Task: estimate the SCAN+rVV10 result for wurtzite InAs (P63mc).
Answer: volume per atom 28 Å3/atom
Measurements on InAs (F-43m) find a volume of 27.79 Å³/atom (diffraction).